Simulation summary

At the DFT (r2SCAN) level, Cd1 Gd1 In2 in Cmcm shows a mean atomic volume of 24.4 Å3/atom. At the DFT (r2SCAN) level, B6 Nd1 in Pm-3m (remark: 4f moments left out) shows a net magnetization of 0.00 Bohr magnetons per atom. At the B3LYP level, Ag16 Al8 B7 In1 S32 in I-4 shows a net magnetization of 0.00 Bohr magnetons per atom. At the r2SCAN+rVV10 level, LaTe3 in Cmcm shows a mean atomic volume of 32.3 Å3/atom. At the hybrid DFT (HSE06) level, Tl2GeF6 in P-3m1 shows a calculated smallest direct gap of 6.05 eV and a calculated fundamental gap including spin–orbit effects of 5.80 eV. According to r2SCAN+U, neutral v_V in Magnéli phase V4O7 (V-rich conditions) has a formation energy of 4.15 eV. According to HSEsol, AgCu7In8Te16 in I-4 has a calculated VBM–CBM gap of 1.04 eV. According to DFT (r2SCAN), Ni15 Si24 Ta1 in P3m1 has a mean atomic volume of 13.2 Å3/atom. According to r2SCAN+U, Ba1 Cr1 O8 P2 in C2/m (remark: the magnetic order is undecided) has a maximum on-site magnetic moment of 1.78 Bohr magnetons, a saturation magnetization of 0.15 T and an energetic preference for ferromagnetism over the lowest-lying alternative ordering of 0.0 meV per magnetic atom. At the hybrid DFT (HSE06) level, 1T-Gd2CCl2 in P-3m1 shows a calculated smallest direct gap of 1.47 eV. According to the study of doping limits (r2SCAN+rVV10, against HSE06's band edges), Bi1 Ge1 Te3 in R-3 has a p-type pinning energy relative to the VBM of -0.34 eV. At the DFT (r2SCAN) level, N_i in orthorhombic Gd2TiO5 shows a change in the cell's net magnetic moment due to a single nitrogen interstitial of 1 Bohr magnetons. At the DFT (r2SCAN) level, the (21-30) face of Ga1 Ge1 Li1 in P63mc shows a γ_surf of 0.79 J/m². Experiment gives Fe2TeO6 (P42/mnm) a volume of 10.69 Å³/atom (diffraction). At the r2SCANh level, Fe2TeO6 in P42/mnm shows a mean atomic volume of 10.7 Å3/atom. According to r2SCAN+rVV10, HgGeS in Pmmn has a shear modulus μ of 9 GPa and a modulus of elasticity of 25 GPa. At the hybrid DFT (HSE06) level, Ca4 Cd1 Se5 in R3m shows a calculated smallest direct gap of 2.52 eV and a calculated fundamental gap including spin–orbit effects of 2.39 eV. According to DFT (r2SCAN), lapieite (CuNiSbS3) has a net magnetization of 0.00 Bohr magnetons per atom. According to DFT (r2SCAN), Ge1 Ir2 Nb2 Si1 in P21/c has a bulk modulus B of 251 GPa. At the an optimally tuned hybrid with spin-orbit coupling level, O7 Ta2 Th1 in C2/m shows a calculated VBM–CBM gap of 4.76 eV. At the r2SCAN+U level, Bi16 Ca1 Ni7 O48 in C2/m shows a bulk modulus B of 148 GPa. At the DFT (r2SCAN) level, Al1 Fe1 O6 Sr2 in Fm-3m shows a saturation magnetization of 0.00 T and an energetic preference for ferromagnetism over the lowest-lying alternative ordering of -32 meV per magnetic atom. According to r2SCAN+rVV10, Ag1 Rh1 Y4 in F-43m has a mean atomic volume of 25.2 Å3/atom. At the r2SCAN+rVV10 level, Ag2 Hg1 S1 Se3 Sn1 in Cm shows a crystal density of 6.27 g cm⁻³, a signed distance to the hull of all other phases (positive above) of 24 meV/atom and an atomisation energy per atom of 2.98 eV/atom. According to DFT (r2SCAN), the (001) face of Cu2 Ta3 in I4/mmm (slab: large) has a H adsorption energy (r2SCAN) of -0.70 eV.